DFT results

crystal; symmetry; case; method; remark; result; measured
Au4 Fr4 S1 Se3; Imm2, no. 44; under an applied pressure of 1.5 GPa; DFT (r2SCAN); -; "lattice constant a 7.129 Å; lattice constant b 13.63 Å; lattice constant c 8.621 Å; density 7.727 g/cm³; mean distance to the nearest neighbour 2.798 Å; shortest distance from Se to its first shell of neighbours 2.432 Å"; -
Ge2 La1 Ni1 Sn1; I4mm, no. 107; -; DFT (r2SCAN); -; formation energy -0.56 eV/atom; -
ordered PbSe0.6Te0.4; Immm, no. 71; -; DFT (LDA); -; lowest optical phonon at the zone centre (negative if imaginary) -32.33 cm⁻¹; -
rutile SnO2; P42/mnm; -; M08-SO; -; computed band gap 6.17 eV; band gap = 3.5 eV (rutile)
Au5Tl; Cmmm; -; HISS; -; density of states within about 0.2 eV of the Fermi level 0.234 states/eV per atom; -
Cs2 I6 K1 La1; R3, no. 146; using the KLaTl2I6 cell parameters; hybrid DFT (HSE06); -; computed smallest direct gap 4.633 eV; -
Ba3Sb2O8; R-3m; +2.4% biaxial strain in the (0001) plane; DSH; -; computed band gap 6.42 eV; -
Al7P2As3Sb2; R3m; -3% biaxial strain in the (10-10) plane; PET-MAD-S 1.6 (machine-learned potential); -; volume 23.0 Å³/atom; -
Mn2 N1; P6_3/mmc, no. 194; (0001) plane strained biaxially by +1.2%; DFT (r2SCAN); -; "density of states within about 0.2 eV of the Fermi level 0.797 states/eV per atom; energy relative to the unstrained cell 4.790 meV/atom; mean in-plane stress, positive in tension 7.454 GPa"; -
Co4 Cr3 Ge2; P-3m1, no. 164; -; DFT (PBEsol); -; formation energy -0.05 eV/atom; -
bixbyite Al2O3; Ia-3, no. 206; -; DFT (r2SCAN); -; volume 8.8 Å³/atom; Al2O3 (R-3c): volume = 8.53 Å³/atom (diffraction)
Al1 Co3 Mn2; Cmmm, no. 65; -; DFT (PBEsol); -; formation energy -0.21 eV/atom; -
InZr6Al; P4/mmm; -; DFT (LDA); -; formation energy -0.33 eV/atom; -
As2 Lu1 O8 Sc1; I-4m2, no. 119; sheared by +4.5% between the [001] and [100] axes; hybrid DFT (HSE06); -; computed band gap 5.92 eV; -
Ag2 Mg1 Si1 Te4; I-42m, no. 121; -; DFT (r2SCAN); -; "lattice constant a 6.293 Å; lattice constant c 12.65 Å; density 5.160 g/cm³; mean distance to the nearest neighbour 2.637 Å"; -
Cu2 O1; Pn-3m, no. 224; (111) plane strained biaxially by -1.5%; DFT (r2SCAN); -; "lattice constant a 4.254 Å; density 6.181 g/cm³; mean distance to the nearest neighbour 1.842 Å; shortest distance from Cu to its first shell of neighbours 1.842 Å; longest distance from Cu to its first shell of neighbours 1.846 Å; strain normal to the (111) plane 2.699 %"; "unstrained Cu2 O1 (cubic cuprite, Pn-3m): a = 4.267 Å (powder X-ray diffraction); unstrained Cu2 O1 (cuprite, Pn-3m): density = 6.15 g/cm³ (from specific gravity)"
Sn2 V2 Y1; I4/mmm, no. 139; using the YV2Ge2 cell parameters; hybrid DFT (HSE06); -; density of states within about 0.2 eV of the Fermi level 0.308 states/eV per atom; -
C1 Cu1 Ir1 La2; P4/mmm, no. 123; -; DFT (PBEsol); -; "density of states within about 0.2 eV of the Fermi level 0.475 states/eV per atom; shear modulus (Hill average) 43.59 GPa; Young's modulus (Hill average) 114.9 GPa; elastic constant C11 177.9 GPa; elastic constant C12 39.35 GPa; elastic constant C13 43.39 GPa"; -
orthorhombic Bi2SiO5; Cmc2_1, no. 36; -3% [100] uniaxial strain; PET-OMAD-S+D3(BJ) (machine-learned potential); -; volume 13.3 Å³/atom; -
Al1 La1 Zn3; I4mm, no. 107; -; DFT (r2SCAN); -; "resistivity from phonons at 300 K (in the basal plane) 18.43 μΩ cm; resistivity from phonons at 300 K (along c) 18.61 μΩ cm; electron-phonon coupling constant λ 0.422; electrons' mean free path at 300 K 7.810 nm"; -
ordered Mg0.25Zn0.75Se; Amm2, no. 38; -; DFT (PBEsol); -; bulk modulus 54 GPa; -
Pb1 Rh4 Sn7; P-43m, no. 215; -; DFT (PBEsol); -; "transverse speed of sound in a polycrystal 1.916 km/s; elastic Debye temperature 231.4 K"; -
As1 Bi1 Mg2 Rb2; P4mm, no. 99; -; DFT (PBEsol); -; formation energy -0.56 eV/atom; -
Rh1 Si1 Sr1; P4/nmm, no. 129; using the SrCoSi cell parameters; rev-vdW-DF2; -; density of states within about 0.2 eV of the Fermi level 0.472 states/eV per atom; -
La1 O8 V2 Y1; I-4m2, no. 119; under an applied pressure of 12 GPa; MACE-MPA-0 (machine-learned potential); -; volume 13.6 Å³/atom; -
KInCl3; R3; -1% biaxial strain in the (0001) plane; DFT (r2SCAN); -; computed band gap 2.47 eV; -
half-Heusler TiPtGe; -; (110) plane strained biaxially by -1.5%; DFT (PBEsol); -; volume 16.9 Å³/atom; -
LiScS2; P-3m1; -; hybrid DFT (HSE06); doubtful: it includes the strain energy of another functional's geometry; formation energy -1.94 eV/atom; -
Cl4 Cu2 K1 Tl1; I222, no. 23; -; DFT (r2SCAN); -; volume 26.7 Å³/atom; -
Ag2 Zn3; R-3m, no. 166; -; PET-MAD-S 1.6 (machine-learned potential); -; formation energy -0.04 eV/atom; -
Al1 Re1 Sn1; I4mm, no. 107; -; DFT (r2SCAN); -; mean electron effective mass 0.40 m_e; -
CsRbCa2Bi2; P4mm; -; RS-DDH; -; computed band gap 1.60 eV; -